CdS2Zn [R3m]
functional: LDA
calculated smallest direct gap: 1.246 eV

silver chromium diselenide (AgCrSe2) [R3m], +3% biaxial strain in the (11-20) plane, other dimensions held
functional: PBE
magnetic moment: 0.75 μB/atom
experiment: unstrained AgCrSe2 (hexagonal delafossite-type, polar R3m): saturation moment per atom 0.7 μB (single crystal, in a saturating field, pulsed-field magnetization)

HfTiNi2Sn2 [Pmn21], +3% biaxial strain in the (100) plane
functional: HSE03
calculated smallest direct gap: 0.221 eV

InAu3O2 [Pmma]
functional: PBE
density: 10.14 g/cm³
mean distance to the nearest neighbour: 2.115 Å
lattice constant a: 7.673 Å
lattice constant b: 6.228 Å
lattice constant c: 5.057 Å
mean distance from the Au site to its 2 nearest neighbours: 2.069 Å

NbO6ScSr2 [P4/mmm]
functional: PBEsol
remark: doubtful: it includes the strain energy of another functional's geometry
formation energy: -3.18 eV/atom

Li2PtPdZn4 [R-3m], -1% uniaxial strain along [11-20]
functional: MACE-MPA-0 (machine-learned potential)
volume: 14.2 Å³/atom

Cu3Ni3Sn2 [Pm], -1.5% biaxial strain in the (001) plane
functional: PET-OMat-S (machine-learned potential)
energy relative to the unstrained cell: 3.752 meV/atom
mean in-plane stress, positive in tension: -2.871 GPa

GeSn [R-3m]
functional: rSCAN
density of states within about 0.2 eV of the Fermi level: 0.160 states/eV per atom

magnesium tin nitride (MgSnN2) [R3m]
functional: LDA
elastic constant C44: 51.82 GPa

C4VZr3 [Pm-3m], -1% biaxial strain in the (110) plane
functional: LDA
density of states within about 0.2 eV of the Fermi level: 0.329 states/eV per atom
energy relative to the unstrained cell: 4.118 meV/atom
mean in-plane stress, positive in tension: -5.818 GPa

Ag3Cd [P6_3/mmc], +2% uniaxial strain along [11-20], other dimensions held
functional: PBEsol
density of states within about 0.2 eV of the Fermi level: 0.231 states/eV per atom
energy relative to the unstrained cell: 2.999 meV/atom
uniaxial stress, positive in tension: 2.746 GPa

Ag2Li [P-62m]
functional: MACE-MPA-0 (machine-learned potential)
shear modulus (Hill average): 22.47 GPa
Young's modulus (Hill average): 58.70 GPa
elastic constant C11: 76.15 GPa
elastic constant C12: 29.01 GPa
elastic constant C13: 34.84 GPa
elastic constant C33: 115.9 GPa

hcp lanthanum [P6_3/mmc]
functional: PBEsol
density of states within about 0.2 eV of the Fermi level: 1.841 states/eV per atom
mean Fermi velocity: 3.763 10⁵ m/s

Fe3Pt3PdNi5 [Pm], +1.5% uniaxial strain along [100]
functional: PET-OMat-S (machine-learned potential)
volume: 12.9 Å³/atom

CrNbCSi [R3m]
functional: PBEsol
density of states within about 0.2 eV of the Fermi level: 0.919 states/eV per atom
mean Fermi velocity: 2.615 10⁵ m/s
spin polarisation near the Fermi level: -11.11 %
largest spin moment on one atom: 0.334 μB

BST50 (BaSrTi2O6) [Pmm2], at 6 GPa
functional: rigid-ion Morse (force field)
volume: 12.0 Å³/atom

Al3Cu2 [P-3m1], -1.6% biaxial strain in the (0001) plane
functional: PBE
remark: without LO-TO splitting
highest zone-center phonon: 339 cm-1

Cd2MgSeTe2 [P3m1]
functional: PET-OMat-S (machine-learned potential)
lowest optical phonon at the zone centre (negative if imaginary): 27.01 cm⁻¹

MoO6Se [Pmn2_1]
functional: LDA
calculated band gap: 0.00 eV

WZr2TiSi4 [Pm]
functional: SevenNet-0 (machine-learned potential)
formation energy: -0.71 eV/atom

CuZnSn2O6 [R3], at 4 GPa
functional: PBE+D3
density of states at the Fermi level: 0.474 states/eV per atom
spin polarisation near the Fermi level: -100 %
largest spin moment on one atom: 0.628 μB

tin monoxide (SnO), freestanding sheet, +0.8% biaxial strain in its plane
functional: MACE-MPA-0 (machine-learned potential)
energy relative to the unstrained cell: 0.435 meV/atom
mean in-plane stress, positive in tension: 0.250 N/m

C5Mo6 [C2/m]
functional: PET-OMat-S (machine-learned potential)
volume: 11.4 Å³/atom

silica (SiO2) [P6_322], at 4 GPa
functional: BLYP
volume: 15.1 Å³/atom
experiment: SiO2 (P3121) at ambient pressure: volume 12.56 Å³/atom (diffraction)

GeN2Sn [Ima2], -2.25% biaxial strain in the (001) plane, other dimensions held
functional: PBEsol
hole mass (harmonic mean over directions): 0.527 m_e
energy relative to the unstrained cell: 12.81 meV/atom
mean in-plane stress, positive in tension: -6.713 GPa

tungsten diphosphide (WP2) [C2/m], -2.4% uniaxial strain along [001]
functional: PBE
density of states within about 0.2 eV of the Fermi level: 0.333 states/eV per atom
energy relative to the unstrained cell: 7.749 meV/atom
uniaxial stress, positive in tension: -6.611 GPa

tantalum pentoxide (Ta2O5) [I4/mmm]
functional: MACE-MPA-0 (machine-learned potential)
remark: doubtful
energy relative to the Pmmn structure: 124.2 meV/atom

Sr2AlTaSe6 [C2/m]
functional: MACE-MPA-0 (machine-learned potential)
volume: 25.5 Å³/atom

TaVSe5 [I4mm]
functional: LDA
density of states within about 0.2 eV of the Fermi level: 0.666 states/eV per atom

Pb3S2Te [I4/mmm], -1.5% uniaxial strain along [001], other dimensions held
functional: HSEsol
calculated smallest direct gap: 0.278 eV

Ge3Si7 [Cm], -1% biaxial strain in the (100) plane
functional: GFN1-xTB (tight binding)
volume: 22.4 Å³/atom

La6MgZn [P4/mmm]
functional: r²SCAN
density of states within about 0.2 eV of the Fermi level: 1.141 states/eV per atom